Calculated properties

RbBiS2 (R-3m)
functional: HSE06@PBE
calculated band-gap energy: 2.04 eV
experiment: band gap = 1.36 eV (300 K, thermal gap)

ScOs2 (P6_3/mmc)
functional: PBEsol
atomic volume: 16.3 Å³/atom